CdInBr3 in Pnma / r2SCAN+rVV10 / ΔH$_{f}$ -0.93 eV per atom
Ca$_{2}$CuO$_{3}$ in Pmmm, No. 47, u: 10.3, double counting: following, kelvin: 600 / PBEsol+DMFT at 600 K with U = 10.3 eV, paramagnetic / largest long-lived local moment of the paramagnet along a single axis from dynamical mean-field theory 0.8 Bohr magnetons / largest DMFT instantaneous on-site magnetic moment (z component) 0.91 Bohr magnetons
Eu$_{3}$Y$_{3}$O$_{2}$N$_{4}$ in P4/mmm, No. 123 / r2SCAN / crystal density 7.32 g/cm3 / cohesive energy (E$_{coh}$) 5.83 eV per atom / DOS at the Fermi level 0.69 per eV per atom
MnCrSbO$_{6}$ in P312, No. 149 / r2SCAN / crystal density 5.89 g/cm3 / cohesive energy (E$_{coh}$) 4.81 eV per atom
CeRhAs in P6$_{3}$mc, No. 186 / r2SCAN / modulus of rigidity 23 GPa / elastic modulus 65 GPa
HfSn$_{2}$O$_{6}$ in Pnnm, No. 58, gap: HSE06, wavelength: 589, thickness: 500 / PBE with spin-orbit coupling, by independent particles and with the shift to HSE06's gap, at long wavelengths / static refractive index (independent-particle approximation with spin-orbit coupling) 2.01 / long-wavelength birefringence in the independent-particle approximation with spin-orbit coupling 0.095
FeBO$_{3}$ in Pnma, No. 62, compare: structure / LDA against the same structure / ΔE (LDA) relative to the lower-lying structure reported for this attempt 84 meV per atom
Cs$_{2}$Hg$_{2}$O$_{3}$ in Imm2, No. 44 / HSE06 / calculated E$_{gap}$ 3.55 eV
CuMg$_{2}$O$_{3}$ in C2/c, No. 15 / r2SCAN / crystal density 4.69 g/cm3 / formation energy ΔE$_{cp}$ relative to the most competing phases 58 meV per atom / cohesive energy (E$_{coh}$) 4.82 eV per atom
CsUSe$_{3}$ in Pm$\bar{3}$m, No. 221 / r2SCAN+rVV10 / calculated E$_{gap}$ 0.56 eV
α-quartz-type GaAsO4 in P3121 / r2SCAN / V/N 13.8 Å³/atom [experiment: volume 13.63 Å³/atom (293 K, diffraction)]
Cs2ZnSiO4 in I-4 / DD-RSH-CAM with spin-orbit coupling / calculated E$_{gap}$ 7.82 eV
V$_{5}$Al$_{3}$N in P6$_{3}$/mcm, No. 193 / r2SCAN / maximum local moment m$_{max}$ 1.27 Bohr magnetons / J$_{s}$ 0.00 T / magnitude of the spin polarization at the Fermi level 0.0 %
TiHCl$_{2}$ in C2/c, No. 15 / r2SCAN+U+rVV10 / crystal density 2.57 g/cm3 / formation energy ΔE$_{cp}$ relative to the most competing phases 157 meV per atom
BiBAsO$_{3}$(BO$_{3}$) in R3, No. 146 / HSE06 / calculated lowest direct bandgap 5.05 eV / calculated E$_{g}$^SOC 4.77 eV / crystal density 4.82 g/cm3 / formation energy ΔE$_{cp}$ relative to the most competing phases 122 meV per atom
Sc$_{3}$ReC$_{4}$ in Immm, No. 71 / r2SCAN / modulus of rigidity 136 GPa / elastic modulus 333 GPa
ZrH$_{2}$I$_{2}$ in C2/m, No. 12 / optB86b-vdW / calculated difference between the minimum direct gap and the fundamental band gap of the freestanding monolayer 0.18 eV / depth of the highest occupied state below the vacuum level in an isolated layer 6.22 eV / vacuum potential step across an isolated monolayer 0.00 eV / calculated bulk-to-monolayer band-gap widening 0.16 eV / total magnetic moment per area of an isolated single layer 0 μB per nm²
InNbO$_{4}$ in Pnc2, No. 30 / HSE06 / calculated E$_{gap}$ 4.89 eV
Sc$_{2}$CS in P6$_{3}$/mmc, No. 194 / r2SCAN+rVV10 / ΔH$_{f}$ -1.58 eV per atom
Mn$_{3}$CN in Cmcm, No. 63 / r2SCAN / maximum local moment m$_{max}$ 3.20 Bohr magnetons / J$_{s}$ 0.00 T / magnitude of the spin polarization at the Fermi level 0.0 % / magnetic energy difference ΔE = E$_{other}$ − E$_{FM}$ (lowest-energy other order) -117.8 meV per magnetic atom
alpha-CaH$_{2}$ / r2SCANh / total magnetic moment per atom 0.00 μB per atom
BiFeO$_{3}$ in Pmc2$_{1}$, No. 26 / r2SCAN+U / total magnetic moment per atom 0.00 μB per atom [experiment: BiFeO3 (perovskite): saturation moment per atom 0.01 μB (in a saturating field, 5 K, weak ferromagnetism of canted antiferromagnet, epitaxial film, SQUID magnetometry)]
KTiCuAs$_{2}$ in I$\bar{4}$m2, No. 119 / r2SCANh / V/N 22.9 Å³/atom
Nd$_{2}$N$_{3}$ in I$\bar{4}$3d, No. 220 / r2SCAN+rVV10 / modulus of rigidity 85 GPa / elastic modulus 215 GPa
PtBr4 in Fdd2 / HSE06+D3 / V/N 25.5 Å³/atom
Hf(SeO$_{3}$)$_{2}$ in P2$_{1}$/c, No. 14 / r2SCAN+rVV10 / ΔH$_{f}$ -1.81 eV per atom
Bi$_{4}$GeS$_{7}$ in P$\bar{3}$m1, No. 164 / r2SCAN+D4 / total magnetic moment per atom 0.00 μB per atom
Hg$_{2}$AsCl$_{2}$ in C2/m, No. 12 / HSE06 / calculated lowest direct bandgap 2.75 eV
SmMnO3 in P63cm / r2SCAN+U / V/N 13.2 Å³/atom [experiment: SmMnO3 (Pnma): volume 11.75 Å³/atom (diffraction)]
Re2IrGa in P-3m1, no spin / r2SCAN / ΔH$_{f}$ -0.07 eV per atom
SrCu$_{2}$(BO$_{3}$)$_{2}$ in I$\bar{4}$2m, No. 121 / r2SCAN / crystal density 4.08 g/cm3 / formation energy ΔE$_{cp}$ relative to the most competing phases 35 meV per atom / cohesive energy (E$_{coh}$) 5.65 eV per atom [experiment: density 4.1 g/cm³ (tetragonal)]
ZrMn$_{2}$P$_{2}$ in I4/mmm, No. 139 / r2SCAN / maximum local moment m$_{max}$ 2.12 Bohr magnetons / J$_{s}$ 0.00 T / magnitude of the spin polarization at the Fermi level 0.0 % / magnetic energy difference ΔE = E$_{other}$ − E$_{FM}$ (lowest-energy other order) -14 meV per magnetic atom